{"compound": "Sn2In2Cu", "space_group": "C2/c, No. 15", "system": "-4.5% uniaxial strain along [010]", "method": "GGA-PBEsol", "N(E) within ~0.2 eV of EF [states/eV per atom]": 0.402, "strain energy per atom [meV per atom]": 8.429}
{"compound": "Ag3Co", "space_group": "Pmm2, No. 25", "method": "r²SCAN", "N(E) within ~0.2 eV of EF [states/eV per atom]": 0.354, "Fermi velocity averaged over the Fermi surface [10⁵ m/s]": 6.457, "spin polarisation in the vicinity of the Fermi level [%]": -33.28, "largest local magnetic moment (spin contribution) [μB]": 2.059}
{"compound": "VRb4S4", "space_group": "P-43m, No. 215", "method": "revPBE", "N(E) within ~0.2 eV of EF [states/eV per atom]": 0.588, "spin polarisation in the vicinity of the Fermi level [%]": 100, "largest local magnetic moment (spin contribution) [μB]": 0.949}
{"compound": "Mo2Nb2CO3", "space_group": "P3m1, No. 156", "method": "SCAN", "N(E) within ~0.2 eV of EF [states/eV per atom]": 0.493}
{"compound": "B1 ZrN", "method": "GGA-PBEsol", "N(E) within ~0.2 eV of EF [states/eV per atom]": 0.314, "Fermi velocity averaged over the Fermi surface [10⁵ m/s]": 10.73, "polycrystalline shear modulus in the Voigt-Reuss-Hill approximation [GPa]": 166.7, "Young's modulus (Voigt–Reuss–Hill average) [GPa]": 415.1, "elastic tensor component C11 [GPa]": 595.3, "elastic tensor component C12 [GPa]": 109.2, "expt.": "shear modulus 159 GPa (NaCl type), Young's modulus 510 GPa (fcc), C11 471 GPa (295 K, neutron scattering), C12 88 GPa (295 K, neutron scattering)"}
{"compound": "MoNbO5", "space_group": "Amm2, No. 38", "system": "-2.25% biaxial strain in the (001) plane, other dimensions held", "method": "GGA-PBE", "N(E) within ~0.2 eV of EF [states/eV per atom]": 0.313, "spin polarisation in the vicinity of the Fermi level [%]": -4.18}
{"compound": "NiPd2MoGe2", "space_group": "P-4m2, No. 115", "method": "r²SCAN", "N(E) within ~0.2 eV of EF [states/eV per atom]": 0.990}
{"compound": "ordered PdGe0.5Si0.5", "space_group": "Pmn21, No. 31", "method": "GGA-PBEsol", "remark": "doubtful", "N(E) within ~0.2 eV of EF [states/eV per atom]": 0.252}
{"compound": "ZnSiS3", "system": "two-dimensional crystal", "method": "DFT-LDA", "N(E) within ~0.2 eV of EF [states/eV per atom]": 0.218}
{"compound": "IrAgCdSn", "space_group": "P21", "system": "+0.8% biaxial strain in the (100) plane", "method": "revPBE", "N(E) within ~0.2 eV of EF [states/eV per atom]": 0.239}
{"compound": "Ge4SiC3", "space_group": "P3m1, No. 156", "system": "at 1.5 GPa", "method": "AM05", "N(E) within ~0.2 eV of EF [states/eV per atom]": 0.304}
{"compound": "MoNbCN", "space_group": "P3m1, No. 156", "system": "+1.5% uniaxial strain along [0001]", "method": "GGA-PBEsol", "N(E) within ~0.2 eV of EF [states/eV per atom]": 0.364, "Fermi velocity averaged over the Fermi surface [10⁵ m/s]": 3.316, "strain energy per atom [meV per atom]": 3.803, "applied uniaxial stress (σ > 0 for tension) [GPa]": 8.330}